{"compound": "2H-ScCuO2", "method": "PET-MAD-S 1.6 (machine-learned potential)", "elastic constant C44 [GPa]": 24.35, "Hill-averaged Poisson ratio": 0.340, "vL (polycrystal) [km/s]": 6.847, "transverse wave speed cT in a polycrystalline solid [km/s]": 3.374, "Debye temperature derived from elastic moduli [K]": 483.3}
{"compound": "AlTlSb2", "space_group": "P-4m2, #115", "method": "PET-OMAD-S (machine-learned potential)", "elastic constant C44 [GPa]": 25.77, "Hill-averaged Poisson ratio": 0.308, "vL (polycrystal) [km/s]": 3.399, "transverse wave speed cT in a polycrystalline solid [km/s]": 1.790, "Debye temperature derived from elastic moduli [K]": 186.6}
{"compound": "InN", "method": "DFT-PBE", "remark": "doubtful", "elastic constant C44 [GPa]": 45.27, "Hill-averaged Poisson ratio": 0.313, "HV (empirical estimate) [GPa]": 7.768, "vL (polycrystal) [km/s]": 5.367, "transverse wave speed cT in a polycrystalline solid [km/s]": 2.802, "Debye temperature derived from elastic moduli [K]": 367.9, "measured": "Knoop hardness 1140 kgf/mm² (wurtzite), Debye temperature 660 K (calorimetric, fit over narrow temperature range, heat capacity Debye fit); InN (P63mc): C44 55 GPa (film, grazing-incidence inelastic x-ray scattering)"}
{"compound": "Au", "space_group": "Fm-3m", "method": "DFT-PBE", "elastic constant C44 [GPa]": 28.35, "measured": "C44 42.1 GPa (cubic, single crystal)"}
{"compound": "WP", "space_group": "P-6m2", "method": "PET-OMat-S (machine-learned potential)", "elastic constant C44 [GPa]": 170.9}
{"compound": "AlHg4Sr5", "space_group": "P4/mmm, #123", "method": "SevenNet-l3i5 (machine-learned potential)", "elastic constant C44 [GPa]": 16.54}
{"compound": "PtAgCu2", "space_group": "R3m", "method": "EAM (force field)", "elastic constant C44 [GPa]": 32.51, "Hill-averaged Poisson ratio": 0.370, "vL (polycrystal) [km/s]": 3.891, "transverse wave speed cT in a polycrystalline solid [km/s]": 1.766, "Debye temperature derived from elastic moduli [K]": 246.8}
{"compound": "NbSi5C6", "space_group": "P3m1, #156", "method": "SevenNet-0 (machine-learned potential)", "elastic constant C44 [GPa]": 80.14, "Hill-averaged Poisson ratio": 0.290, "vL (polycrystal) [km/s]": 9.412, "transverse wave speed cT in a polycrystalline solid [km/s]": 5.122, "Debye temperature derived from elastic moduli [K]": 763.0}
{"compound": "Cu6NiPt", "space_group": "P4/mmm, #123", "method": "EAM (force field)", "elastic constant C44 [GPa]": 90.54, "Hill-averaged Poisson ratio": 0.322, "vL (polycrystal) [km/s]": 4.469, "transverse wave speed cT in a polycrystalline solid [km/s]": 2.290, "Debye temperature derived from elastic moduli [K]": 337.1}
{"compound": "PbGe4Se3Te2", "space_group": "R3m, #160", "method": "PET-OMAD-S (machine-learned potential)", "elastic constant C44 [GPa]": 9.11, "Hill-averaged Poisson ratio": 0.365, "vL (polycrystal) [km/s]": 2.862, "transverse wave speed cT in a polycrystalline solid [km/s]": 1.318, "Debye temperature derived from elastic moduli [K]": 151.7}
{"compound": "NbBiLi2O6", "space_group": "R-3, #148", "method": "PET-OMAD-S (machine-learned potential)", "elastic constant C44 [GPa]": 82.83, "Hill-averaged Poisson ratio": 0.250, "vL (polycrystal) [km/s]": 5.914, "transverse wave speed cT in a polycrystalline solid [km/s]": 3.413, "Debye temperature derived from elastic moduli [K]": 503.9}
{"compound": "ordered PbSnSe0.5Te1.5", "space_group": "P4/mmm, #123", "method": "MACE-MPA-0 (machine-learned potential)", "elastic constant C44 [GPa]": 11.70}
{"compound": "Ta2WCo9", "space_group": "P-3m1", "method": "SevenNet-l3i5 (machine-learned potential)", "elastic constant C44 [GPa]": 92.13, "Hill-averaged Poisson ratio": 0.329, "vL (polycrystal) [km/s]": 5.709, "transverse wave speed cT in a polycrystalline solid [km/s]": 2.882, "Debye temperature derived from elastic moduli [K]": 421.6}
{"compound": "Li2ZrMoO6", "space_group": "R3", "method": "PET-OMat-S (machine-learned potential)", "elastic constant C44 [GPa]": 60.34, "Hill-averaged Poisson ratio": 0.253, "vL (polycrystal) [km/s]": 6.415, "transverse wave speed cT in a polycrystalline solid [km/s]": 3.689, "Debye temperature derived from elastic moduli [K]": 548.4}
{"compound": "Zn3SSeTe", "space_group": "P3m1", "method": "SevenNet-0 (machine-learned potential)", "elastic constant C44 [GPa]": 16.16, "Hill-averaged Poisson ratio": 0.349, "vL (polycrystal) [km/s]": 4.033, "transverse wave speed cT in a polycrystalline solid [km/s]": 1.944, "Debye temperature derived from elastic moduli [K]": 224.6}
{"compound": "SnMgN2", "space_group": "P3m1, #156", "method": "vdW-DF-C09", "elastic constant C44 [GPa]": 41.65}